{"compound": "PbSn4S2Te3", "space_group": "No. 107", "method": "PET-MAD-S 1.6 (machine-learned potential)", "volume per atom [Å³/atom]": 30.6}
{"compound": "Ga6N5P", "space_group": "P3m1", "method": "DFT-r2SCAN", "a [angstrom]": 3.285, "c [angstrom]": 16.29, "crystallographic density D_x [g/cc]": 5.665, "average nearest-neighbor distance ⟨d_NN⟩ [angstrom]": 1.982}
{"compound": "2H-SiC", "space_group": "No. 186", "expt.": "volume 10.34 Å³/atom (diffraction)", "method": "DFT-PBE", "volume per atom [Å³/atom]": 10.5}
{"compound": "ordered W0.25Mo0.75S2", "space_group": "No. 44", "system": "+2% biaxial strain in the (010) plane", "method": "PBE+D3(BJ)", "hole conductivity effective mass (directional harmonic mean) [m0]": 0.612, "total energy per atom referenced to zero strain [meV/atom]": 11.50, "avg. in-plane stress (+ = tension) [GPa]": 5.359}
{"compound": "WPBr", "space_group": "No. 187", "method": "rev-vdW-DF2", "volume per atom [Å³/atom]": 18.4}
{"compound": "CaTe", "space_group": "P63/mmc", "expt.": "CaTe (rock-salt, Fm-3m): bulk modulus 42 GPa", "method": "DFT-PBEsol", "K_0 [GPa]": 31}
{"compound": "Co4Al3Si", "space_group": "No. 146", "system": "+1.6% biaxial strain in the (0001) plane", "method": "DFT-PBEsol", "density of states within about 0.2 eV of the Fermi energy [states/eV per atom]": 0.852, "degree of spin polarisation around E_F [%]": 0.44, "largest atomic spin magnetic moment [μB]": 0.040}
{"compound": "L12-ordered NiPd3", "system": "on the lattice of Al3Ni", "method": "EAM (force field)", "G_VRH [GPa]": 23.31, "Young's modulus (Voigt–Reuss–Hill average) [GPa]": 65.43, "C11 [GPa]": 130.9, "C12 [GPa]": 104.1, "C44 [GPa]": 33.80, "Poisson's ratio (Hill)": 0.404}
{"compound": "beta-Si3N4", "system": "started as P63/m", "expt.": "volume 10.39 Å³/atom (200 K, diffraction)", "method": "PET-MAD-S 1.6+D3(BJ) (machine-learned potential)", "volume per atom [Å³/atom]": 10.3}
{"compound": "HfSi2C3", "space_group": "P3m1", "method": "DFT-PBE", "hole conductivity effective mass (directional harmonic mean) [m0]": 0.325}
{"compound": "CoNi4Si10", "space_group": "No. 166", "method": "MACE-MPA-0 (machine-learned potential)", "remark": "without LO-TO splitting", "highest-frequency Γ mode without LO–TO splitting [cm-1]": 345}
{"compound": "TaNiAl2", "space_group": "No. 139", "method": "DFT-r2SCAN", "ΔH_f [eV atom⁻¹]": -0.06}
{"compound": "ordered MnS0.5Te0.5", "space_group": "No. 187", "method": "PBE+D2", "remark": "doubtful", "density of states within about 0.2 eV of the Fermi energy [states/eV per atom]": 0.133}
{"compound": "γ-TiAl", "system": "at 6 GPa", "expt.": "TiAl (phase not stated) at ambient pressure: band gap 0 eV (metallic, no gap)", "method": "DFT (LDA)", "computed band gap [eV]": 0.00}
{"compound": "LaAgOS", "space_group": "No. 129", "method": "GW (G0W0 from PBE)", "computed band gap [eV]": 2.11}
{"compound": "Ag2Nb4O11", "space_group": "No. 12", "method": "SevenNet-0+D3(BJ) (machine-learned potential)", "remark": "without LO-TO splitting", "highest-frequency Γ mode without LO–TO splitting [cm-1]": 937}
{"compound": "ordered Zr0.5Ti0.5O2", "space_group": "No. 119", "system": "+1.6% biaxial strain in the (001) plane", "expt.": "unstrained Zr0.5Ti0.5O2 (alloy, Pbcn): band gap 3.65 eV (diffuse reflectance at room temperature)", "method": "DFT-PBEsol", "computed smallest direct gap [eV]": 2.382}
{"compound": "ordered Hf0.5Zr0.25Ti0.25N", "space_group": "No. 10", "method": "PET-OMAD-S (machine-learned potential)", "ΔH_f [eV atom⁻¹]": -1.93}
{"compound": "TiPtS4", "space_group": "No. 10", "system": "at 1.5 GPa", "method": "PBE+D3(BJ)", "volume per atom [Å³/atom]": 17.6}
{"compound": "CsAgMgSe2", "space_group": "No. 115", "system": "on the lattice of CsKMgSe2", "method": "DFT-PBEsol", "average nearest-neighbor distance ⟨d_NN⟩ [angstrom]": 2.980, "average Ag-site bond length (8 nearest neighbors) [angstrom]": 3.338}
{"compound": "TaVSi4", "space_group": "No. 3", "system": "-1% biaxial strain in the (100) plane", "method": "DFT (LDA)", "a [angstrom]": 4.614, "b-axis length [angstrom]": 12.68, "c [angstrom]": 4.582, "crystallographic density D_x [g/cc]": 7.338, "average nearest-neighbor distance ⟨d_NN⟩ [angstrom]": 2.464, "minimum distance from Si to its nearest neighbors [angstrom]": 2.415}
{"compound": "FeCoPt2", "space_group": "No. 65", "method": "DFT-r2SCAN", "maximum first-shell Fe–neighbour separation r_max [angstrom]": 2.709}
{"compound": "ZrSiO4", "space_group": "No. 166", "expt.": "ZrSiO4 (zircon, tetragonal, I41/amd): highest zone-centre phonon 1008 cm⁻¹ (Raman spectroscopy)", "method": "DFT-PBEsol", "remark": "without LO-TO splitting", "highest-frequency Γ mode without LO–TO splitting [cm-1]": 622}
{"compound": "Na2ZrMoO6", "space_group": "No. 146", "method": "DFT-PBEsol", "volume per atom [Å³/atom]": 12.1}
{"compound": "ordered Sb2S1.5Se1.5", "space_group": "No. 6", "system": "+1% uniaxial strain along [010], other dimensions held", "expt.": "Sb2S1.5Se1.5 (alloy, Pnma): band gap 1.33 eV (nanostructure, optical absorption)", "method": "DFT-HSE06", "computed smallest direct gap [eV]": 1.507}
{"compound": "rhombohedral BiFeO3", "space_group": "No. 161", "system": "+2.25% biaxial strain in the (0001) plane, other dimensions held", "method": "DFT-PBEsol", "remark": "doubtful", "electron band mass [m0]": 5.99}
{"compound": "SrHfO3", "space_group": "No. 127", "system": "-3% biaxial strain in the (110) plane", "method": "DFT-PBEsol", "volume per atom [Å³/atom]": 13.0}
{"compound": "rock-salt LaSb", "space_group": "No. 225", "expt.": "volume 33.93 Å³/atom (diffraction)", "method": "DFT-r2SCAN", "volume per atom [Å³/atom]": 35.3}
{"compound": "BAlSbAs", "space_group": "P1", "method": "DFT (LDA)", "remark": "doubtful: it includes the strain energy of another functional's geometry", "ΔH_f [eV atom⁻¹]": 0.11}
{"compound": "Ti2CN", "space_group": "No. 25", "method": "GFN1-xTB (tight binding)", "ΔE vs. Pmmm order [meV/atom]": -6.085}
{"compound": "Ta2NbN3", "space_group": "No. 189", "system": "+2% uniaxial strain along [0001]", "method": "SevenNet-l3i5 (machine-learned potential)", "volume per atom [Å³/atom]": 11.8}
{"compound": "TaNb3CO3", "space_group": "No. 160", "method": "DFT-PBE", "ΔH_f [eV atom⁻¹]": -1.26}